First-principles data

- Zn3Se2 (P4mm): PBE (remark: doubtful: it relaxed to a cell whose proportions differ from the given one's by over 8%) formation energy -0.25 eV/atom
- CaBaSn2O6 (P4/mmm): PBE formation energy -2.13 eV/atom
- Hf2TiTaSi4 (#25): MACE-MPA-0 (machine-learned potential) (remark: without LO-TO splitting) highest zone-center phonon 372 cm-1
- Li2MnCoP2 (P-4m2): MACE-MPA-0 (machine-learned potential) formation energy -0.69 eV/atom
- Sr2Hf2O5Te (#97), at 2 GPa: PBEsol (remark: doubtful: the result may have an error that comes from the set-up or the analysis) electron effective mass 0.66 m_e
- ZrPtNi2Si4 (#6): WC density of states within about 0.2 eV of the Fermi level 0.401 states/eV per atom
- Ge7S2Se5 (#166): PBEsol volume 21.6 Å³/atom
- CaCuP (#194), (0001) plane strained biaxially by +1%: r²SCAN+D4 (remark: doubtful: the gap is so narrow that the bands may be crossed or inverted) calculated band gap 0.14 eV [experiment: CaCuP (hexagonal, planar Cu-P sheets, P63/mmc): band gap = 0.9 eV (film, optical transmission and reflection)]
- Mg14AlGa (Amm2), +1.5% shear strain between [100] and [001]: PBE density of states within about 0.4 eV of the Fermi level 0.336 states/eV per atom
- YAgSn (#189): PBEsol bulk modulus 84 GPa
- portlandite CaH2O2, (0001) in-plane biaxial strain of +1.5%, no out-of-plane cell relaxation: PBE+D3(BJ) static dielectric constant 9.3
- BaSrTi2O6 (R3m): GW (G0W0@PBEsol) calculated smallest direct gap 3.712 eV [experiment: BaSrTi2O6 (alloy, Pm-3m): smallest direct gap = 3.96 eV (film, optical transmittance)]
- Ti2CO2 (#119), +2% strain applied along the [100] axis: r2SCAN volume 12.8 Å³/atom
- Ga3P2As (P3m1): PBE bulk modulus 71 GPa
- SnSSe (#186), lattice fixed to that of ReSSe: LDA density of states within about 0.2 eV of the Fermi level 0.604 states/eV per atom
- silver plumbite (#15), -2% strain applied along the [100] axis: WC (remark: doubtful) hole mass (harmonic mean over directions) 0.977 m_e
- Sc2GaAlSe6 (#146): PBEsol electron effective mass 0.52 m_e
- LuScO3 (P3m1): PBEsol formation energy -3.55 eV/atom
- cadmium telluride, (111) plane strained biaxially by +1%: r2SCAN energy relative to the unstrained cell 1.340 meV/atom, mean in-plane stress, positive in tension 0.704 GPa
- HfSiC2 (P63mc), +0.5% biaxial strain in the (0001) plane: LDA energy relative to the unstrained cell 0.684 meV/atom, mean in-plane stress, positive in tension 1.747 GPa
- cesium titanium trichloride (#194), (0001) plane strained biaxially by -1%: vdW-DF-cx density of states within about 0.2 eV of the Fermi level 0.555 states/eV per atom, spin polarisation near the Fermi level 88.17 %
- anatase-type ZrO2 (I41/amd), -1% biaxial strain in the (110) plane: PET-MAD-S 1.6+D3(BJ) (machine-learned potential) energy relative to the unstrained cell 1.365 meV/atom, mean in-plane stress, positive in tension -1.550 GPa
- InGa2SbAs2 (P3m1): PBEsol formation energy -0.18 eV/atom
- indium bismuthide (#129), -2.4% strain applied along the [001] axis: PBEsol mean Fermi velocity 6.636 10⁵ m/s, energy relative to the unstrained cell 1.729 meV/atom, uniaxial stress, positive in tension -0.512 GPa
- tetragonal molybdenum digermanide, (001) plane strained biaxially by -0.5%: PET-MAD-S 1.6 (machine-learned potential) energy relative to the unstrained cell 0.892 meV/atom, mean in-plane stress, positive in tension -1.910 GPa
- TiWAlC (#186): LDA density of states within about 0.4 eV of the Fermi level 0.402 states/eV per atom, energy relative to the P-3m1 order -90.78 meV/atom
- InGa2P2Sb (#44): PBEsol formation energy -0.20 eV/atom
- VMo2C3 (#187): PBE volume 10.1 Å³/atom
- Ge2Sb2SeTe4 (#8), (010) plane strained biaxially by -1.5%: MACE-MPA-0 (machine-learned potential) volume 31.1 Å³/atom
- InNaO (#93): MACE-MPA-0 (machine-learned potential) lowest optical phonon at the zone centre (negative if imaginary) -237.0 cm⁻¹
- RuPd (#123): LDA density of states within about 0.2 eV of the Fermi level 1.478 states/eV per atom, mean Fermi velocity 4.118 10⁵ m/s
- PbSnSSe (#123), +1% strain applied along the [110] axis: PBE (remark: without LO-TO splitting) highest zone-center phonon 102 cm-1